Calculated properties

With r2SCAN, we obtain for Co2GeNb (Fm-3m) a volume of 13.1 Å³ per atom. With HSEsol, we obtain for B8Ba24ClO24Sb7 (Cm) a volume of 24.1 Å³ per atom. Calculations on strontium hydrogen phosphate (SrHPO4) (P-1) with HSE06 yield a volume of 12.1 Å³ per atom. Measurements on MgTe2 (Pa-3) find a volume of 28.89 Å³/atom (diffraction). Calculations on pyrite-type magnesium ditelluride with HSEsol yield a volume of 28.5 Å³ per atom. With r2SCAN+U, we obtain for BaLa15Ni8O32 (P1) a volume of 13.7 Å³ per atom. Calculations on In10MgS6Se10 (R3m) with r2SCAN yield a volume of 25.9 Å³ per atom. Calculations on Al4As6HIn2 (P1) with r2SCAN+rVV10 yield a volume of 22.3 Å³ per atom. With r2SCAN, we obtain for Lu12AlZr10O38(PO4) (Cm) a volume of 15.2 Å³ per atom. Calculations on TaNiGe (F-43m) with r2SCAN yield a volume of 15.5 Å³ per atom. Calculations on Mg2Nb3O20Pb4Sb (Cm) with r2SCAN yield a volume of 12.5 Å³ per atom. In the lab, TiSi2 (Fddd) shows a volume of 14.14 Å³/atom (diffraction). Calculations on C54 titanium disilicide with r2SCAN yield a volume of 14.0 Å³ per atom. Calculations on CsLa2S2Sb (P-3m1) with r2SCAN+rVV10 yield a volume of 33.4 Å³ per atom. With r2SCAN+rVV10, we obtain for CaFN3Th2 (R-3m) a volume of 16.1 Å³ per atom. Calculations on ordered Na0.5Li0.5GaGeSe4 (P-4) with r2SCAN+rVV10 yield a volume of 26.2 Å³ per atom. Calculations on InGa3Sb3As (Pmn21) with r2SCAN+rVV10 yield a volume of 28.3 Å³ per atom. With r2SCAN, we obtain for Ag7Al16BrCu8S32 (Cmm2) a volume of 19.8 Å³ per atom. With r2SCAN, we obtain for B2BeO4 (Cc) a volume of 7.1 Å³ per atom. With r2SCAN+rVV10, we obtain for BrCs2N3 (I4/mmm) a volume of 27.5 Å³ per atom. With r2SCAN+rVV10, we obtain for Bi4CsSeTi3 (P6/mmm) a volume of 29.4 Å³ per atom. Calculations on PtTa (P4/nmm) with r2SCAN yield a volume of 16.7 Å³ per atom. Calculations on CsRbNi18In16Sb4 (R3m) with r2SCAN+rVV10 yield a volume of 18.9 Å³ per atom. Calculations on Bi2Ni2O4ThY2 (I4/mmm) with r2SCAN+rVV10 yield a volume of 17.6 Å³ per atom. Calculations on ordered LiGa0.5Al0.5O2 (P2/m) with r2SCAN yield a volume of 8.4 Å³ per atom. With r2SCAN, we obtain for AgCu3I4 (P-43m) a volume of 29.2 Å³ per atom.